According to r²SCAN, Ba4Zn4Pb3Sb4 in P-42m has a V/N of 33.4 Å3/atom.
According to GGA-PBE, MgAgAs-type LuPtSb has a V/N of 23.4 Å3/atom.
At the r²SCAN level, CsFe(CO3)2 in R-3 shows a V/N of 14.1 Å3/atom.
According to r²SCAN, Th4Rh7Ge6 in Im-3m has a V/N of 18.6 Å3/atom.
According to HSEsol, Rb2LiAs7 in Cm has a V/N of 37.1 Å3/atom.
At the r2SCAN+U level, NiFeF6 in P-1 shows a V/N of 11.6 Å3/atom.
According to r²SCAN, RhVO4 in Pnc2 has a V/N of 10.0 Å3/atom.
According to r2SCAN+rVV10, LiVBr3 in R32 has a V/N of 23.3 Å3/atom.
According to r²SCAN, Hf3Ta5V16 in P-43m has a V/N of 15.4 Å3/atom.
According to r²SCAN, Li5Cu10Al2Si3 in I4/mmm has a V/N of 11.9 Å3/atom.
In experiments on PdSbTe (P213), the volume is 23.27 Å³/atom (diffraction). According to r²SCAN, PdSbTe in P213 has a V/N of 24.1 Å3/atom.
According to GGA-PBE, Y3CrAl3Ge2 in P-62m has a V/N of 20.0 Å3/atom.
At the r²SCAN level, RbKFe2Se4 in C2 shows a V/N of 29.3 Å3/atom.
At the r2SCAN+rVV10 level, NiUF6 in R-3 shows a V/N of 14.0 Å3/atom.
According to r²SCAN, AgSn2P2 in R-3m has a V/N of 22.8 Å3/atom.
As measured, Cu2Mn3O8 (C2/m) has a volume of 10.04 Å³/atom (diffraction). At the r²SCAN level, Cu2Mn3O8 in C2/m shows a V/N of 10.0 Å3/atom.